First-principles data

HSE06 predicts that VCrB in No. 46 has a cell volume per atom of 9.7 Å^3/atom. PBEsol gives BeHg₃SeTe₃ in No. 160 a calculated energy band gap of 0.00 eV. PET-OMAD-S (machine-learned potential) predicts that GaAlTe3 in R3c (remark: without LO-TO splitting) has a highest Γ-point phonon frequency of 255 cm^-1. AM05 gives Sr2LaBiO6 in R-3 a cell volume per atom of 16.5 Å^3/atom. LDA gives MgZnGe2As4 in I-4 a cell volume per atom of 23.1 Å^3/atom. HSEsol gives Ti₂ZrVGe₂ in No. 115 (-1.5% biaxial (001) strain at constant perpendicular cell length) a D(E) averaged from about 0.2 eV below to about 0.2 eV above EF of 0.651 states/eV per atom. HSE06 predicts that spinel MgGa₂O₄ has a calculated energy band gap of 5.11 eV. PBEsol gives Ba₂Y₂LiAg₃ in No. 107 (uniaxial strain ε = -0.5% along [001]) a D(E) averaged from about 0.2 eV below to about 0.2 eV above EF of 0.883 states/eV per atom, an E_strained − E_unstrained of 0.091 meV/atom and a stress along the uniaxial loading direction (positive for tension) of -0.206 GPa. r2SCAN+D3(BJ) gives Y₄AsP₂Se in No. 10 a D(E) averaged from about 0.2 eV below to about 0.2 eV above EF of 0.208 states/eV per atom. PBEsol gives Co₂Sn₂Ge in No. 164 (keeping the Co₂Al₂Ge lattice) a lowest Γ-point phonon frequency excluding acoustic modes (imaginary reported as negative) of 157.1 cm^-1. PBE0 predicts that MgHgZn₂Te₄ in No. 156 (under biaxial strain of -2% in the (0001) plane) has a calculated min. direct gap of 1.949 eV, an E_strained − E_unstrained of 6.769 meV/atom and an average in-plane normal stress (+ tensile, − compressive) of -1.750 GPa. PBEsol+D3(BJ) gives CsGeO6I in P312 a Hill shear modulus of 28.92 GPa, a Young's modulus (Voigt–Reuss–Hill average) of 75.01 GPa, an elastic modulus C11 of 165.2 GPa, an elastic modulus C12 of 74.06 GPa and an elastic modulus C13 of 21.59 GPa. PBEsol predicts that RuPt in No. 166 (remark: without LO-TO splitting) has a highest Γ-point phonon frequency of 272 cm^-1. r2SCAN gives orthorhombic perovskite BiInO₃ in No. 33 (+2.4% biaxial (001) strain at constant perpendicular cell length) a calculated energy band gap of 3.36 eV. PBEsol predicts that Co₂NiRu₅ in No. 139 has a formation enthalpy of 0.17 eV atom⁻¹. HSE06 predicts that Mo₃Pt in No. 10 has a cell volume per atom of 15.3 Å^3/atom. As measured, Mo3Pt (Pm-3n) has a volume of 15.50 Å³/atom (diffraction). HSE06 predicts that W₃Mo in No. 129 (keeping the Ta₃Mo lattice) has a calculated energy band gap of 0.00 eV. LDA predicts that FeCoAl₂ in No. 225 has a D(E) averaged from about 0.2 eV below to about 0.2 eV above EF of 0.901 states/eV per atom and a mean magnitude of the group velocity on the Fermi surface of 2.939 10⁵ m/s. MACE-MPA-0 (machine-learned potential) predicts that La2AuZn in Pm (remark: doubtful) has a lowest Γ-point phonon frequency excluding acoustic modes (imaginary reported as negative) of 59.36 cm^-1. PBEsol gives LaTaSbO in No. 129 a cell volume per atom of 20.8 Å^3/atom. PBEsol predicts that KScCdF₆ in No. 149 has a Hill shear modulus of 12.21 GPa, a Young's modulus (Voigt–Reuss–Hill average) of 32.06 GPa, an elastic modulus C11 of 67.19 GPa, an elastic modulus C12 of 39.49 GPa and an elastic modulus C13 of 17.86 GPa. HSE06 predicts that InGa₃PAs₃ in No. 38 has a formation enthalpy of -0.40 eV atom⁻¹. LDA predicts that LaPtI in No. 164 has a calculated energy band gap of 1.07 eV. rVV10 gives TaCo₅ in No. 65 a net magnetization of 0.81 Bohr magnetons per atom.